Calculated properties

| crystal | space group | system | functional | remark | result | experiment |
|---|---|---|---|---|---|---|
| Ta₃TiCN₃ | P3m1, no. 156 | - | MACE-MPA-0 (machine-learned potential) | - | elastic constant C44 116.2 GPa; Poisson's ratio (Hill average) 0.338; longitudinal speed of sound in a polycrystal 6.017 km/s; transverse speed of sound in a polycrystal 2.979 km/s; elastic Debye temperature 452.8 K | - |
| MnNaRb₂H₆ | P3̄m1, no. 164 | - | GGA-PBEsol | - | elastic constant C44 4.44 GPa; largest spin moment on one atom 2.076 μB; Poisson's ratio (Hill average) 0.233; longitudinal speed of sound in a polycrystal 3.117 km/s; transverse speed of sound in a polycrystal 1.840 km/s; elastic Debye temperature 235.2 K | - |
| FePb₂H₆ | Fm3̄m, no. 225 | - | GGA-PBEsol | - | elastic constant C44 4.78 GPa; median energy of the optical transitions 4.253 eV; Poisson's ratio (Hill average) 0.407; longitudinal speed of sound in a polycrystal 2.995 km/s; transverse speed of sound in a polycrystal 1.188 km/s; elastic Debye temperature 181.9 K | - |
| ReFeCoGe | F-43m | - | HISS | - | elastic constant C44 112.2 GPa; largest spin moment on one atom 2.079 μB; Poisson's ratio (Hill average) 0.409 | - |
| Pt₂Au₉Mn | P4/mmm, no. 123 | - | PET-OMat-S (machine-learned potential) | - | elastic constant C44 32.69 GPa; Poisson's ratio (Hill average) 0.429; longitudinal speed of sound in a polycrystal 3.146 km/s; transverse speed of sound in a polycrystal 1.108 km/s; elastic Debye temperature 145.1 K | - |
| AlZnNi₄Zr₂ | P3̄m1, no. 164 | - | SevenNet-0 (machine-learned potential) | - | elastic constant C44 34.31 GPa; Poisson's ratio (Hill average) 0.391; longitudinal speed of sound in a polycrystal 5.290 km/s; transverse speed of sound in a polycrystal 2.242 km/s; elastic Debye temperature 307.5 K | - |
| CrMnAl2 | P4/mmm | - | HSEsol | doubtful | elastic constant C44 96.46 GPa; Poisson's ratio (Hill average) 0.246; longitudinal speed of sound in a polycrystal 5.533 km/s; transverse speed of sound in a polycrystal 3.211 km/s; elastic Debye temperature 431.7 K | - |
| SnMo₂C | R3m, no. 160 | - | PET-OMAD-S (machine-learned potential) | - | elastic constant C44 41.92 GPa; Poisson's ratio (Hill average) 0.359; longitudinal speed of sound in a polycrystal 5.083 km/s; transverse speed of sound in a polycrystal 2.386 km/s; elastic Debye temperature 328.5 K | - |
| indium nitride (InN) | - | - | GGA-PBEsol | - | elastic constant C44 47.80 GPa; Poisson's ratio (Hill average) 0.324; Vickers hardness (empirical estimate) 8.146 GPa; longitudinal speed of sound in a polycrystal 5.476 km/s; transverse speed of sound in a polycrystal 2.796 km/s; elastic Debye temperature 374.1 K | nanoindentation hardness = 8.8 GPa (295 K, nanoindentation on the basal faces), Debye temperature = 660 K (calorimetric, fit over narrow temperature range, heat capacity Debye fit); InN (P63mc): C44 = 55 GPa (film, grazing-incidence inelastic x-ray scattering) |
| Lu4AuCu2Ga | R-3m | on the lattice of Sc4AuCu2Ga | MACE-MPA-0 (machine-learned potential) | - | elastic constant C44 48.58 GPa; Poisson's ratio (Hill average) 0.319; longitudinal speed of sound in a polycrystal 4.066 km/s; transverse speed of sound in a polycrystal 2.094 km/s; elastic Debye temperature 264.6 K | - |
| hafnium nitride (HfN) | P6₃/mmc, no. 194 | initialized in the P63/mmc phase | MACE-MPA-0 (machine-learned potential) | - | elastic constant C44 124.8 GPa; Poisson's ratio (Hill average) 0.270; longitudinal speed of sound in a polycrystal 5.840 km/s; transverse speed of sound in a polycrystal 3.279 km/s; elastic Debye temperature 478.9 K | HfN (B1, Fm-3m): Debye temperature = 421 K (calorimetric, computed per mole of metal atoms only, low-temperature specific heat); HfN (cubic, Fm-3m): Poisson's ratio = 0.25 |
| AuCoBa₂N | P4/mmm, no. 123 | - | PET-OMat-S (machine-learned potential) | - | elastic constant C44 17.87 GPa; Poisson's ratio (Hill average) 0.309; longitudinal speed of sound in a polycrystal 3.612 km/s; transverse speed of sound in a polycrystal 1.898 km/s; elastic Debye temperature 218.7 K | - |
| Sc3IrZn2 | P4/mmm | - | PET-OMat-S (machine-learned potential) | - | elastic constant C44 65.81 GPa; Poisson's ratio (Hill average) 0.304; longitudinal speed of sound in a polycrystal 4.609 km/s; transverse speed of sound in a polycrystal 2.445 km/s; elastic Debye temperature 309.9 K | - |
| AlAg₂Ti | Fm3̄m, no. 225 | - | HSEsol | - | elastic constant C44 84.90 GPa; Poisson's ratio (Hill average) 0.377 | - |
| Pt7Pd2 | P-62m | - | EAM (force field) | - | elastic constant C44 26.19 GPa; Poisson's ratio (Hill average) 0.420; longitudinal speed of sound in a polycrystal 3.862 km/s; transverse speed of sound in a polycrystal 1.433 km/s; elastic Debye temperature 195.5 K | - |
| Ir₄SrP₃ | P4/mmm, no. 123 | - | PET-OMat-S (machine-learned potential) | - | elastic constant C44 12.85 GPa; Poisson's ratio (Hill average) 0.344 | - |
| CsGeO₆Cl | P312, no. 149 | - | GGA-PBEsol | - | elastic constant C44 13.60 GPa; Poisson's ratio (Hill average) 0.301; longitudinal speed of sound in a polycrystal 5.022 km/s; transverse speed of sound in a polycrystal 2.679 km/s; elastic Debye temperature 364.1 K | - |
| MnZrGe | I4/mmm, no. 139 | - | MACE-MPA-0 (machine-learned potential) | - | elastic constant C44 59.98 GPa; Poisson's ratio (Hill average) 0.249; longitudinal speed of sound in a polycrystal 5.259 km/s; transverse speed of sound in a polycrystal 3.042 km/s; elastic Debye temperature 392.4 K | - |
| Ti₂Fe₂Rh₂SiAl | P4̄m2, no. 115 | - | PET-OMat-S (machine-learned potential) | - | elastic constant C44 106.1 GPa; Poisson's ratio (Hill average) 0.309; longitudinal speed of sound in a polycrystal 6.654 km/s; transverse speed of sound in a polycrystal 3.500 km/s; elastic Debye temperature 495.2 K | - |
| zinc-blende cadmium sulfide | - | - | PET-OMat-S (machine-learned potential) | - | elastic constant C44 26.76 GPa; Poisson's ratio (Hill average) 0.345; longitudinal speed of sound in a polycrystal 4.128 km/s; transverse speed of sound in a polycrystal 2.007 km/s; elastic Debye temperature 226.2 K | CdS (P63mc): Debye temperature = 219 K; CdS (hexagonal, P63mc): Poisson's ratio = 0.38 (293 K, polycrystal average from single-crystal data); CdS (hexagonal, class 6mm, P63mc): transverse speed of sound = 1800 m/s (piezoelectrically stiffened shear mode v4D); CdS (hexagonal, point group 6mm, P63mc): longitudinal speed of sound = 4500 m/s (single crystal, extensional mode) |
| Mg₄BeTe₅ | I4̄, no. 82 | - | PET-MAD-S 1.6 (machine-learned potential) | - | elastic constant C44 21.87 GPa; Poisson's ratio (Hill average) 0.317; longitudinal speed of sound in a polycrystal 3.884 km/s; transverse speed of sound in a polycrystal 2.012 km/s; elastic Debye temperature 212.9 K | - |
| Sn₃InAu₃ | R3̄, no. 148 | - | PET-OMat-S (machine-learned potential) | - | elastic constant C44 2.54 GPa; Poisson's ratio (Hill average) 0.455; longitudinal speed of sound in a polycrystal 2.384 km/s; transverse speed of sound in a polycrystal 0.687 km/s; elastic Debye temperature 78.82 K | - |
| MnCo4Al5 | P4/mmm | - | PET-OMat-S (machine-learned potential) | - | elastic constant C44 138.3 GPa; Poisson's ratio (Hill average) 0.258; longitudinal speed of sound in a polycrystal 6.990 km/s; transverse speed of sound in a polycrystal 3.993 km/s; elastic Debye temperature 579.1 K | - |
| NbLa₂LiO₆ | R3, no. 146 | - | MACE-MPA-0 (machine-learned potential) | - | elastic constant C44 38.58 GPa; Poisson's ratio (Hill average) 0.215; longitudinal speed of sound in a polycrystal 4.370 km/s; transverse speed of sound in a polycrystal 2.631 km/s; elastic Debye temperature 365.9 K | - |